First-principles data

## Si₄C (I4₁/amd), arsenic dopant on a silicon site (As(Si)) (next to 2 C), site fraction 1/40
DFT-LDA results
density of states within about 0.4 eV of the Fermi level: 0.141 states/eV per atom

## Nb₂Ru₂Au (P4/mbm), nickel dopant on a gold site (Ni(Au)), site fraction 1/6
r²SCAN results
substitution energy: 0.89 eV

## KGaCr₂O₈ (C2/m)
r²SCAN results
lattice constant a: 8.527 Å
lattice constant b: 5.441 Å
lattice constant c: 7.676 Å

## RuRhNi₂ (I-4m2)
PET-OMat-S (machine-learned potential) results
bulk modulus: 241 GPa

## BaNiAuP(100) surface (P4/nmm), film thickness 7.7 Å
HSE results
calculated band gap: 0.00 eV

## Mn3Co5Ni2 (P4/mmm), (110) surface, 6.9 Å film
BEEF-vdW results
remark: not the ground state
work function: 4.60 eV

## Cd4ZnTe5 (Cm), (010) surface, 9.0 Å film
r2SCAN+SOC results
remark: doubtful: it includes the strain energy of another functional's geometry
surface energy: 0.26 J/m2

## TaNi₆Ga (P-6m2)
GGA-PBEsol results
density of states within about 0.4 eV of the Fermi level: 0.608 states/eV per atom

## 211 MAX phase Ta₂AlC, neutral hydrogen interstitial (Hᵢ), relative to the pure elements, supercell of 32 atoms
GGA-PBEsol results
defect formation energy: 0.22 eV

## YCu₃Ga₂ (P6₃/mmc), germanium dopant on a gallium site (Ge(Ga)), site fraction 1/12
r²SCAN results
lattice constant a: 4.102 Å
lattice constant c: 13.18 Å
mean distance from the doped site to its 10 nearest neighbours: 2.704 Å
change in volume per atom: -0.076 %

## Ir₄P₃N₅ (P1)
SevenNet-l3i5 (machine-learned potential) results
transverse speed of sound in a polycrystal: 2.111 km/s
elastic Debye temperature: 307.7 K

## TiMo₂Se₆ (P3m1), tellurium dopant on a selenium site (Te(Se)) (site 6 of 6), site fraction 1/24
r2SCAN+rVV10 results
density of states within about 0.4 eV of the Fermi level: 0.199 states/eV per atom

## HfTaSe₄ (P-3m1), neutral tantalum antisite on the hafnium site (Ta(Hf)), relative to the pure elements, supercell of 36 atoms
HSE06+D3(BJ) results
remark: doubtful: it includes the strain energy of another functional's geometry
defect formation energy: 2.30 eV

## MgScNO (P4/mmm)
HISS results
volume: 10.4 Å³/atom

## Ti₂MoNi (P4/mmm)
rev-vdW-DF2 results
density of states within about 0.4 eV of the Fermi level: 0.931 states/eV per atom

## FeCo₅Al₄(110) surface (P4/mmm), film thickness 8.0 Å
GGA-PBEsol results
net moment: 0.50 μB/atom

## KRb₂Tl₃I₆ (C2/m)
PET-OMAD-S (machine-learned potential) results
transverse speed of sound in a polycrystal: 1.090 km/s
elastic Debye temperature: 103.4 K

## sillimanite (Al₂SiO₅), sulfur dopant on an oxygen site (S(O)) (next to 1 Si), site fraction 1/20
GGA-PBEsol results
calculated widest gap near the Fermi level: 4.087 eV
calculated gap between filled and empty levels: 4.087 eV
experiment: undoped Al2SiO5 (Pnma): band gap = 9.1 eV (single crystal, XPS valence edge plus core-level electron energy loss onset)

## Ta₆FeIr (Pm-3)
PET-OMat-S (machine-learned potential) results
bulk modulus: 214 GPa

## InSnCrF₆ (P3)
r2SCAN+rVV10 results
remark: doubtful
hole mass (harmonic mean over directions): 3.295 m_e
shear modulus (Hill average): 13.82 GPa
Young's modulus (Hill average): 35.50 GPa
elastic constant C11: 64.90 GPa
elastic constant C12: 41.68 GPa
elastic constant C13: 14.85 GPa

## LaPd₄Al₂ (I4/mmm)
PET-OMat-S (machine-learned potential) results
bulk modulus: 119 GPa

## Ta3NbP4 (Imm2), neutral P vacancy (next to 2 Nb and 4 Ta), 32-atom cell, from the pure elements
r²SCAN results
defect formation energy: 4.44 eV

## ordered MoP₁.₅As₀.₅(010) surface (Cm), film thickness 4.7 Å
GGA-PBEsol results
work function: 4.38 eV

## NiCu₃Al₆(11-20) surface (P3m1), film thickness 6.1 Å
GGA-PBEsol results
surface energy: 1.34 J/m2